DFT results

CdPt$_{2}$Sr$_{2}$ (Immm) was studied in r2SCAN, where its G-modulus equals 28.2 GPa, its modulus of elasticity in tension equals 74.5 GPa, its Poisson coefficient equals 0.32, its mass density equals 9.04 g/cm^3, its bulk modulus equals 67.5 GPa and its A$_{U}$ equals 0.31. Within r2SCAN, HfCu3Si2 (C2/m) is found to have a G-modulus of 61.6 GPa, a modulus of elasticity in tension of 163 GPa, a Poisson coefficient of 0.32, a mass density of 8.52 g/cm^3, a bulk modulus of 153 GPa and an A$_{U}$ of 1.0. Ga$_{2}$AgYb (Pnma) was studied in r2SCAN, where its G-modulus equals 43.5 GPa, its modulus of elasticity in tension equals 110 GPa, its Poisson coefficient equals 0.26, its mass density equals 9.11 g/cm^3, its bulk modulus equals 75.7 GPa and its A$_{U}$ equals 0.13. Within r2SCAN, La4Y11S22 (C2/m) is found to have a G-modulus of 35.8 GPa, a modulus of elasticity in tension of 92.5 GPa, a Poisson coefficient of 0.29, a mass density of 4.13 g/cm^3, a bulk modulus of 74.4 GPa and an A$_{U}$ of 0.17. Within r2SCAN, ZrLaBaN$_{3}$ (P2$_{1}$/m) is found to have a G-modulus of 50.3 GPa, a modulus of elasticity in tension of 130 GPa, a Poisson coefficient of 0.30, a mass density of 6.41 g/cm^3, a bulk modulus of 105 GPa and an A$_{U}$ of 0.93. Al$_{9}$PtCa (P6$_{3}$/mmc) was studied in r2SCAN, where its G-modulus equals 33.5 GPa, its modulus of elasticity in tension equals 88.7 GPa, its Poisson coefficient equals 0.32, its mass density equals 3.92 g/cm^3, its bulk modulus equals 81.5 GPa and its A$_{U}$ equals 0.77. As measured, Zr (P63/mmc) has a Poisson's ratio of 0.35 (298 K, grade 702, commercial purity) and a density of 6500 kg/m³, or 6.5 g/cm³ (343 K). As measured, Zr (alpha (hcp), P63/mmc) has a bulk modulus of 93.55 GPa (hydrostatic synchrotron XRD in diamond anvil cell). As measured, Zr (hcp, P63/mmc) has a shear modulus of 34.5 GPa and a Young's modulus of 94.5 GPa (average). Zr (Ibam) was studied in r2SCAN, where its G-modulus equals 28.5 GPa, its modulus of elasticity in tension equals 77.3 GPa, its Poisson coefficient equals 0.36, its mass density equals 6.46 g/cm^3, its bulk modulus equals 88.5 GPa and its A$_{U}$ equals 1.3. Within r2SCAN, Pt$_{4}$BaAs$_{6}$ (C2/c) is found to have a G-modulus of 62.0 GPa, a modulus of elasticity in tension of 159 GPa, a Poisson coefficient of 0.29, a mass density of 10.3 g/cm^3, a bulk modulus of 124 GPa and an A$_{U}$ of 0.62. Within r2SCAN, In$_{2}$Mg$_{5}$Ca (Immm) is found to have a G-modulus of 21.5 GPa, a modulus of elasticity in tension of 54.4 GPa, a Poisson coefficient of 0.27, a mass density of 3.31 g/cm^3, a bulk modulus of 36.6 GPa and an A$_{U}$ of 2.3. Mg3Ir3Si8 (F-43m) was studied in r2SCAN, where its G-modulus equals 60.8 GPa, its modulus of elasticity in tension equals 159 GPa, its Poisson coefficient equals 0.31, its mass density equals 6.39 g/cm^3, its bulk modulus equals 139 GPa and its A$_{U}$ equals 0.12. Ga$_{5}$Sc$_{3}$O$_{12}$ (Ia$\bar{3}$d) was studied in r2SCAN, where its G-modulus equals 86.2 GPa, its modulus of elasticity in tension equals 223 GPa, its Poisson coefficient equals 0.30, its mass density equals 5.26 g/cm^3, its bulk modulus equals 181 GPa and its A$_{U}$ equals 0.07. CuInHfS3 (P21/m) was studied in r2SCAN, where its G-modulus equals 22.7 GPa, its modulus of elasticity in tension equals 57.6 GPa, its Poisson coefficient equals 0.27, its mass density equals 5.70 g/cm^3, its bulk modulus equals 38.2 GPa and its A$_{U}$ equals 1.5. ZnCuMg$_{2}$ (Cmcm) was studied in r2SCAN, where its G-modulus equals 39.8 GPa, its modulus of elasticity in tension equals 99.7 GPa, its Poisson coefficient equals 0.25, its mass density equals 4.46 g/cm^3, its bulk modulus equals 67.5 GPa and its A$_{U}$ equals 0.67. Zn$_{2}$Ag$_{2}$SrBa (P$\bar{3}$m1) was studied in r2SCAN, where its G-modulus equals 9.2 GPa, its modulus of elasticity in tension equals 25.5 GPa, its Poisson coefficient equals 0.39, its mass density equals 5.77 g/cm^3, its bulk modulus equals 34.7 GPa and its A$_{U}$ equals 0.29. Within r2SCAN+rVV10, HgC$_{12}$N$_{6}$H$_{8}$Br$_{2}$ (P$\bar{1}$) is found to have a G-modulus of 5.0 GPa, a modulus of elasticity in tension of 13.3 GPa, a Poisson coefficient of 0.34, a mass density of 2.81 g/cm^3, a bulk modulus of 12.5 GPa and an A$_{U}$ of 5.8. Zr6NbZn5 (Immm) was studied in r2SCAN, where its G-modulus equals 35.7 GPa, its modulus of elasticity in tension equals 96.9 GPa, its Poisson coefficient equals 0.36, its mass density equals 7.13 g/cm^3, its bulk modulus equals 112 GPa and its A$_{U}$ equals 1.5.